Benchmark for GdPdSn (Pnma)

### Volume
| source | value | notes |
|---|---|---|
| DFT (PBE) | 22.87 Å³/atom | calculated |
| r2SCAN meta-GGA | 22.48 Å³/atom | calculated |
| PBE+U | 22.91 Å³/atom | calculated |
| lab | 22.08 Å³/atom | diffraction |